CoFe4SiB2 in I4/mcm; r²SCAN; largest atomic magnetic moment: 2.27 Bohr magnetons; saturation magnetization: 1.52 T; absolute value of the spin polarization at E_F: 54 %; energy of the lowest non-ferromagnetic order relative to the ferromagnetic state: 17 meV per magnetic atom; vs observed: CoFe4SiB2 (alloy, tetragonal Cr5B3 type, I4/mcm): saturation moment per atom 0.905 μB (5 K, SQUID magnetometry)
Lu2NiO5 in C2/c; r²SCAN+U; V/N: 11 Å³ per atom
Cr8Th3LaSi8 in P4/mmm; r²SCAN; modulus of rigidity: 78 GPa; Young's modulus: 190 GPa
Zn2Sr2SiN4 in Pc; r²SCAN; net spin moment: 0.0 Bohr magnetons per atom
SnZrHfO6 in P21/c; r²SCAN+rVV10; theoretical minimum direct band gap: 4.30 eV
Cd2Sb2O7 (cadmium pyroantimonate) in Fd-3m; r²SCAN; V/N: 12 Å³ per atom
NiHgO2 in R-3m; r²SCAN+U; V/N: 13 Å³ per atom
WTeSe in Cm; r²SCAN+rVV10; net spin moment: 0.0 Bohr magnetons per atom
In3Sr2N2 in C2/m; r²SCAN; E_f: -0.3 eV atom⁻¹
SnCo2NiO6 in R3; r²SCAN+U+rVV10; mass density: 6.70 g cm⁻³; ΔE vs. competing phases: 67 meV/atom
W2NiO7 in P-1; PET-OMat, harmonic, on a structure that the potential relaxed and DFT didn't; wavenumber of the lowest-lying q = 0 optical phonon computed with an ML potential (negative for an unstable mode): 35 1/cm; MLIP highest zone-center phonon frequency without the non-analytical correction: 994 1/cm; lowest vibrational wavenumber among modes that double the unit cell (machine-learned force field, negative when imaginary): 18 1/cm; most negative phonon frequency (MLIP, 0 if no imaginary modes): 0 1/cm; maximum phonon frequency (machine-learning potential): 997 1/cm; first moment of the normalised phonon DOS from a machine-learned potential: 382 1/cm
ZrFe2O5 in Cmcm; r²SCAN+U; theoretical minimum direct band gap: 2.67 eV
Bi2FePdO6 in Pc; r²SCAN+U+rVV10; V/N: 14 Å³ per atom
KGe3N3 in C2/m; r²SCAN; V/N: 17 Å³ per atom
GaHf5As3 in P63/mcm; r²SCAN; modulus of rigidity: 80.4 GPa; Young's modulus: 203 GPa
ZnAu(2-1-12) surface in P31m; r²SCAN; surface energy per unit area: 0.9 J/m^2